{"compound": "K2MnCl4Br2", "space_group": "I4/mmm, tetragonal", "method": "LDA", "max. atomic spin moment ms [μ_B]": 2.752}
{"compound": "wolframite nickel(II) tungstate", "system": "-0.75% (010) biaxial strain", "method": "PBEsol", "remark": "not the ground state", "max. atomic spin moment ms [μ_B]": 1.523, "energy difference ΔE with respect to the unstrained lattice [meV atom⁻¹]": 1.060, "mean in-plane stress σ∥ (positive = tensile) [GPa]": -2.174, "lab value": "unstrained NiWO4 (P2/c): ordered moment = 2.25 μB (single crystal, for Ni, single-crystal neutron diffraction)"}